When Gd$_{7}$YO$_{12}$ [I2$_{1}$2$_{1}$2$_{1}$] is calculated with HSE, the electronic dielectric constant is 3.67, the RI is 1.92, the birefringence is 0.000, the below-gap reflectance is 0.099 and the electronic polarizability is 35.2 Å³ per formula unit. We ran HSE on delafossite NdCuO$_{2}$ and found that its electronic dielectric constant is 4.08, its RI is 2.02, its birefringence is 0.134, its below-gap reflectance is 0.114 and its electronic polarizability is 8.34 Å³ per formula unit. We ran HSE on SrCu$_{2}$SiS$_{4}$ [I$\bar{4}$2m] and found that its electronic dielectric constant is 5.64, its RI is 2.37, its birefringence is 0.164, its below-gap reflectance is 0.166 and its electronic polarizability is 22.9 Å³ per formula unit. We ran r2SCAN and HSE06 on RbFe$_{2}$S$_{3}$ [Cmcm] and found that its electronic dielectric constant is 5.16, its ε$_{ionic}$ is 3.22, its RI is 2.27, its birefringence is 0.638, its below-gap reflectance is 0.151 and its electronic polarizability is 20.2 Å³ per formula unit. When elpasolite-type (NH$_{4}$)$_{2}$NaAlF$_{6}$ is calculated with r²SCAN (remark: has imaginary modes), the electronic dielectric constant is 2.02, the RI is 1.42, the birefringence is 0.000, the below-gap reflectance is 0.030, the electronic polarizability is 8.87 Å³ per formula unit and the ω$_{LO}$,max is 3522 cm^-1. When SrAgBiF$_{6}$ [P4$_{2}$nm] is calculated with r²SCAN (remark: has imaginary modes), the electronic dielectric constant is 2.49, the RI is 1.58, the birefringence is 0.053, the below-gap reflectance is 0.050, the electronic polarizability is 13.2 Å³ per formula unit and the ω$_{LO}$,max is 458 cm^-1. We ran HSE on Ca2HfRuO6 [P21/c] and found that its electronic dielectric constant is 5.03, its RI is 2.24, its birefringence is 0.026, its below-gap reflectance is 0.147 and its electronic polarizability is 16.5 Å³ per formula unit. We ran r2SCAN and r2SCAN+rVV10 on tellurite (tellurium dioxide) and found that its electronic dielectric constant is 4.84, its ε$_{ionic}$ is 12.2, its RI is 2.20, its birefringence is 0.312, its below-gap reflectance is 0.141 and its electronic polarizability is 6.12 Å³ per formula unit. Measurements on it find a refractive index of 2.18 (tellurite, orthorhombic, at 671 nm) and a size of the birefringence of 0.35 (tellurite, single crystal, at 671 nm). Measurements on TeO2 (alpha, tetragonal paratellurite, P41212) find an electronic permittivity of 5.38 (single crystal, along c, 300 K, FT-IR reflectance).